gallium antimonate (C2/m), +2.25% shear strain between [010] and [001]; r2SCAN; theoretical band gap 2.09 eV
Ag3Pd3InSb (Imm2); r2SCAN+SOC; theoretical band gap 0.00 eV
B1 rubidium fluoride, +1% uniaxial strain along [110]; GW (G0W0 from PBEsol); theoretical band gap 9.03 eV; vs measured: unstrained RbF (Fm-3m): band gap = 10.3 eV
ZrAgZn₂ (Fm3̄m); N12; theoretical band gap 0.00 eV